A Se dopant on a S site (SeS) (site 5 of 8) in TaNb2WS8 [R3m, rhombohedral] (1 in every 24 substituted) was studied in r2SCAN meta-GGA (remark: doubtful: it includes the strain energy of another functional's geometry), where its substitution energy E_sub equals 0.5 eV.
Within r2SCAN meta-GGA, a thin film exposing the (010) face of LaNi2Zn5 (slab thickness of about 7 Å, surface indexed in the ordered cell) is found to have a density of states within about 0.2 eV of the Fermi energy of 0.481 states/eV per atom.
Within HSE06 hybrid DFT, Ga2SeTe2 [Cc, monoclinic] is found to have a cell parameter a of 12.50 angstrom, a unit-cell parameter b of 7.111 angstrom, a unit-cell edge length c of 7.981 angstrom, a density of 5.158 g/cc, a mean NN distance of 2.475 angstrom and a lattice angle β of the conventional cell of 120.7 deg.
Within r2SCAN meta-GGA, YAgSTe [P21, monoclinic] is found to have a mean bond length at the Te site for 5-fold coordination of 2.976 angstrom.
Within vdW-DF3-opt2, a neutral Nb antisite on the W site (NbW) in NbW [P4/nmm, tetragonal] (W-rich limit, 32-atom supercell) (remark: doubtful: it includes the strain energy of another functional's geometry) is found to have a defect formation energy of 0.2 eV.
Within HSE06 hybrid DFT, the (001) facet of SrPd5Bi2 [Immm, orthorhombic] (5.7 Å thick film) is found to have a density of states within about 0.2 eV of the Fermi energy of 0.614 states/eV per atom.
A Cd dopant on a Mg site (CdMg) in MgRh2Pt [P4/mmm, tetragonal] (1 in every 8 substituted) was studied in MACE-MPA-0 (machine-learned potential), where its substitution energy E_sub equals 1.4 eV.
Within r²SCAN+rVV10, a Mg dopant on a Co site (MgCo) in La2CoAlO6 [R-3, rhombohedral] (1 in every 4 substituted) is found to have a calculated energy gap between occupied and unoccupied states of 0.000 eV.
Ti2W2C3 [R3m, rhombohedral] was studied in MS1, where its density of states within about 0.4 eV of the Fermi energy equals 0.415 states/eV per atom.
Within DFT-LDA, an In dopant on a Mg site (InMg) in ordered Mg0.5Hg0.5O [R-3m, rhombohedral] (1 in every 13 substituted) (remark: doubtful: it includes the strain energy of another functional's geometry) is found to have a substitution energy E_sub of 2.6 eV.
Within MS-B86bl, a neutral N interstitial defect (N(i)) in LaAl2Si2 [P-3m1, trigonal] (45-atom host supercell) is found to have a density of states within about 0.4 eV of the Fermi energy of 0.310 states/eV per atom.
A thin film exposing the (10-10) face of MgZrAl (approximately 14 Å thick, indexed in the ordered unit cell, with Ga on the outermost Al sites) was studied in DFT (PBEsol) (remark: doubtful: the average over energy may be far from the value at the Fermi level itself, and can even change the other way), where its density of states within about 0.2 eV of the Fermi energy equals 0.812 states/eV per atom.
A Co dopant on a Si site (CoSi) in eulytine (bismuth orthosilicate) (1 in every 6 substituted) was studied in GW (G0W0 from r²SCAN) (remark: doubtful), where its calculated widest band gap in the vicinity of the Fermi level equals 2.849 eV. As measured, undoped Bi4Si3O12 (I-43d) has an optical gap of 4.35 eV (single crystal, transmission cut-off wavelength).
Within DFT (PBEsol), a neutral Ge antisite on the Sn site (GeSn) in ordered Sn0.125Ge0.875 [C2/m, monoclinic] (Ge-rich limit, 32-atom supercell) is found to have a defect formation energy of 0.1 eV.
Within HSE06 hybrid DFT, the neutral Se vacancy (VSe) (site 1 of 2) in Pb3SSe2 [P21/m, monoclinic] (24-atom supercell, referenced to the pure elements) (remark: doubtful: it includes the strain energy of another functional's geometry) is found to have a defect formation energy of 2.4 eV.
Within r2SCAN meta-GGA, ordered Hg0.6Mg0.4S0.8Se0.2 [Imm2, orthorhombic] is found to have a ΔHf of -0.6 eV/atom.
Ca2ZrSnN4 [P2/m, monoclinic] was studied in HSE06 hybrid DFT, where its calculated widest band gap in the vicinity of the Fermi level equals 2.145 eV and its calculated energy gap between occupied and unoccupied states equals 2.145 eV.
Within rev-vdW-DF2, a neutral Zr antisite on the Y site (ZrY) in YZrN2 [P4/mmm, tetragonal] (32-atom supercell, referenced to the pure elements) (remark: doubtful: it includes the strain energy of another functional's geometry) is found to have a defect formation energy of -0.2 eV.
ordered GaTe0.5Se0.25S0.25 [Pm, monoclinic] was studied in PET-MAD-S 1.6+D3(BJ) (machine-learned potential), where its ΔHf equals -0.6 eV/atom.
The (010) facet of NbCo [Pnma, orthorhombic] (4.0 Å thick film) was studied in DFT (PBEsol), where its electron work function equals 4.5 eV.
SrPtSn3 [Fmm2, orthorhombic] was studied in DFT-LDA, where its density of states within about 0.4 eV of the Fermi energy equals 0.335 states/eV per atom.
Mn8Os2SiGe [C2/m] was studied in HSE06 hybrid DFT, where its density of states within about 0.4 eV of the Fermi energy equals 0.494 states/eV per atom, its spin polarisation in the vicinity of the Fermi level equals -24.45 % and its largest atomic spin magnetic moment equals 3.810 Bohr magnetons.
Within r²SCAN+rVV10, Ga2MnWO8 [Cmmm, orthorhombic] is found to have a conduction-band effective mass of 0.51 m_0.
Within MS-PBEl, Ti2Co [I4/mcm, tetragonal] is found to have a density of states within about 0.4 eV of the Fermi energy of 1.204 states/eV per atom.
Within mBEEF, a Mo dopant on a vanadium site (Mo(V)) (site 3 of 3) in HfV3In2C2 [P3m1, trigonal] (1 in every 12 substituted) (remark: doubtful: it includes the strain energy of another functional's geometry) is found to have a substitution energy E_sub of 0.6 eV.
Within r2SCAN meta-GGA, the (100) facet of CrIr [Cmmm, orthorhombic] (11.4 Å thick film) (remark: doubtful) is found to have a surface energy per unit area of 2.1 J/m^2.
The (110) surface of TaIrGe [F-43m] (12.6 Å film) was studied in r2SCAN meta-GGA, where its surface energy per unit area equals 2.6 J/m^2.
Cs3Au2I [C2/c] was studied in r²SCAN+D3(BJ) (remark: doubtful: it includes the strain energy of another functional's geometry), where its ΔHf equals -0.8 eV/atom.
In substituting for Al in Cr3Al [Pm-3n] (25% In) was studied in PBEsol+DMFT, where its largest screened d-shell local moment in the paramagnetic phase equals 0.235 Bohr magnetons and its largest equal-time local magnetic moment of any d shell equals 2.018 Bohr magnetons.
Ta3Mo5 [Im-3m] was studied in HSE06 hybrid DFT, where its ΔHf equals -0.2 eV/atom.
Within DFT-LDA, the (11-20) facet of Zr3C2 [R-3m, rhombohedral] (5.0 Å thick film) is found to have an electron work function of 3.0 eV.
Rb3Na6Sb2AsO12 [I222, orthorhombic] was studied in DFT (PBEsol), where its ΔHf equals -1.7 eV/atom.